Calculated properties

Ga4Ni3Na8 (P-3m1) was studied in r2SCAN+rVV10, where its atomic volume equals 27.6 Å3/atom.
CaTa2O6 (P-31m) was studied in r2SCAN, on the structure from r2SCAN, where its high-frequency dielectric constant calculated with r2SCAN equals 3.97.
YKS2 (R-3m) was studied in DD-r2SCANH with spin-orbit coupling, where its calculated band gap E_g equals 4.08 eV. In the lab, YKS2 (R-3m) shows a band gap of 4.01 eV (doped, band edge in photoluminescence excitation).
Ta3Sb5O16 (P1) was studied in DFT-r2SCAN, where its magnetic moment per atom equals 0.00 μB/atom.
Within DFT-r2SCAN, RhNaKH5 (Pmm2) is found to have a maximum phonon frequency ω_max at the Gamma point (no NAC) of 1891 cm^-1, a ν (strongest IR line) of 1388 cm^-1, a fraction of the total IR intensity in the strongest line of 60 %, an I_IR of the most intense line of 9264 km/mol per formula unit and a summed intensity of all IR-active modes per unit volume of 147.23 km/mol per Å³.
MoSeBr (F-43m) was studied in DFT-HSE06, where its calculated band gap E_g equals 1.73 eV.
ReWO6 (Fm-3m) was studied in DFT-r2SCAN, where its formation energy equals -2.02 eV atom⁻¹.
IrAuRb2Br6 (Fm-3m) was studied in r2SCAN+rVV10, where its formation energy equals -0.89 eV atom⁻¹.
Li6RbTe (P4/mmm) was studied in DFT-PBEsol, where its calculated band gap E_g equals 0.00 eV.
Within DFT-PBEsol, La2NiIrSi2 (Imm2) is found to have a crystal density of 7.93 g/cm3 and a N(E_F) of 0.73 per eV per atom.
Mo2Ti (I4/mmm) was studied in r2SCAN+D4, where its crystal density equals 8.51 g/cm3, its decomposition energy ΔE_d (compound minus competing phases) equals -19 meV per atom and its N(E_F) equals 0.70 per eV per atom.
SnPbS2 (Pmc21) was studied in r2SCAN+rVV10, where its DOS effective mass of electrons m_de equals 0.40 mₑ, its smallest principal value of the conduction-band effective mass tensor equals 0.19 mₑ, its maximum directional electron effective mass equals 0.43 mₑ, its energy separation to the next conduction band at the CBM equals 0.98 eV, its density of states effective mass of holes m_dh equals 0.67 mₑ and its hole effective mass in the lightest direction equals 0.35 mₑ.